| Crystal | Symmetry | Case | Functional | Remark | Result | expt. |
|---|---|---|---|---|---|---|
| CoNi2Si6 | P-3m1, No. 164 | neutral antisite Si on the Ni sublattice, relative to the pure elements, supercell of 36 atoms | PBE | doubtful | E_form 3.02 eV | - |
| In2BiGaO6 | R3 | - | rSCAN | doubtful: it includes the strain energy of another functional's geometry | ΔH_mix relative to In3GaO6 (R3) and Bi3GaO6 (R3) 1.003 meV atom⁻¹ | - |
| NbWS2Se2 | P3m1 | neutral S-on-W antisite, 24-atom cell, from the pure elements | MACE-MPA-0 (machine-learned potential) | doubtful: it includes the strain energy of another functional's geometry | E_form 4.68 eV | - |
| TaCo2Cu(11-20) surface | P3m1, No. 156 | 4.0 Å slab | PBE | - | N(E) within ~0.2 eV of E_F 0.971 states/eV per atom; spin polarization P close to the Fermi level -34.72 %; highest spin magnetic moment among all atomic sites 1.903 μ_B | - |
| SrCuSb(11-20) surface | P63/mmc, No. 194 | 8.9 Å slab | r2SCAN | - | calculated band gap 1.06 eV | - |
| Na2HgO2(110) surface | I4/mmm, No. 139 | 7.4 Å slab | HSE06@PBE | - | calculated E_g (direct) 3.440 eV | - |
| beta-HgS | - | - | PBEsol | - | volume per atom 25.5 Å^3/atom | volume 25.05 Å³/atom (diffraction) |
| NaSb3F10 | P63, No. 173 | Pb-on-Sb substitution, sublattice concentration 1/6 | RPBE | - | calculated maximum gap around the Fermi energy 3.819 eV; calculated ε(lowest unoccupied) − ε(highest occupied) 0.546 eV | undoped NaSb3F10 (P63): optical gap 5.0 eV (at an unstated temperature) |